Computed values

tetragonal CdP2 by DFT (PBEsol) -> bulk modulus 63 GPa
Na2GeS3 (P21/c) by DFT (r2SCAN) -> volume 23.3 Å³/atom
Bi2TeSe6(101) slab (C2/m, #12) by r²SCAN+D4 (remark: perhaps lowered by a distortion) -> surface energy 0.18 J/m2
Zr3Cu4Ge2 (P-62m, #189) by DFT (r2SCAN) -> adsorption energy of F by r2SCAN -2.586 eV
BaSnS2 (P21/c, #14) by r²SCAN+rVV10 -> formation energy -1.53 eV/atom
HfTa2N4(023) slab (Cmcm, #63) by DFT (r2SCAN) -> surface energy 1.42 J/m2
Zn4HfTi5O16 (Cm, #8) by r²SCANh -> calculated band gap 3.69 eV
CoSn (P6/mmm), (10-10) surface by DFT (r2SCAN) -> surface energy 1.17 J/m2
Sc4GeS2 (Cmcm), (130) surface by RPBE -> adsorption energy of N by RPBE -1.95 eV
CaSn4Te5 (R-3m) by r²SCAN+rVV10 -> calculated band gap 0.44 eV
K3GdBr3Cl3 (P21) by r²SCAN+rVV10 (remark: the magnetic order is undecided) -> magnetic moment 0.70 μB/atom
Sc3CuAl3Ge2 (P-62m) by DFT (r2SCAN) -> bulk modulus 101 GPa
Ti2Fe3Ir (P63/mmc, #194) by DFT (r2SCAN) -> formation energy -0.35 eV/atom
Ag3NSeO3(11-20) slab (R3c, #161) by r²SCAN+rVV10 -> semilocal electron affinity 4.57 eV, semilocal ionisation energy 5.47 eV
Ag32Zr8TeSe31 (Cm, #8) by HSEsol -> formation energy -0.59 eV/atom
Ta4Nb5 (I4/mmm, #139) by DFT (r2SCAN) -> surface energy of the lowest termination of the easiest face 2.17 J/m², work function of the lowest termination of the easiest face 4.58 eV
beta-SnF2(101) slab by HSE06, as a correction to r²SCAN+rVV10 -> ionisation energy by HSE06 6.15 eV, electron affinity by HSE06 at the most stable face 1.92 eV
CeAu2Al2(100) slab (P4/nmm, #129) by DFT (r2SCAN) -> work function 4.03 eV
YZr2N3 (P-3m1), (01-12) surface by RPBE -> adsorption energy of whole H2O in RPBE -0.47 eV
YNiSn (Pnma) by r²SCAN+rVV10 -> volume 20.0 Å³/atom [measured: volume 20.23 Å³/atom (diffraction)]
TiCo4Ge3 (P4/mmm) by DFT (r2SCAN) -> volume 12.2 Å³/atom
Mg8ZnN6 (P63/mcm, #193) by hybrid DFT (HSE06) -> calculated least direct gap 2.18 eV
AgAsO3 (R-3) by evGW0 from r²SCAN -> least direct gap by evGW0 2.76 eV
Ba3W2O9 (R-3c, #167) by hybrid DFT (HSE06) -> static dielectric constant 20.3
SrBe8Cd7Sn16P32(111) slab (P-4, #81) by DFT (r2SCAN) (remark: may be polar) -> surface energy 0.79 J/m2
Au2Cd3(12-35) slab (R-3m, #166) by DFT (r2SCAN) -> work function 4.23 eV
Zr3Ge(101) slab (P42/n, #86) by DFT (r2SCAN) -> work function 3.52 eV
BiSb3S6(100) slab (P21/m, #11) by r²SCAN+rVV10 -> semilocal ionisation energy 5.44 eV, semilocal electron affinity 4.17 eV
LaNiIn (P-62m, #189) by r²SCAN+rVV10 -> formation energy -0.50 eV/atom
LaCu4Al2 (I4/mmm, #139) by RPBE -> adsorption energy of Cl by RPBE -1.748 eV
Rh6Sn5B2 (P-62m, #189) by DFT (r2SCAN) -> formation energy -0.47 eV/atom
Zr8Pt24B (P4mm, #99), no spin by DFT (r2SCAN) -> formation energy -1.01 eV/atom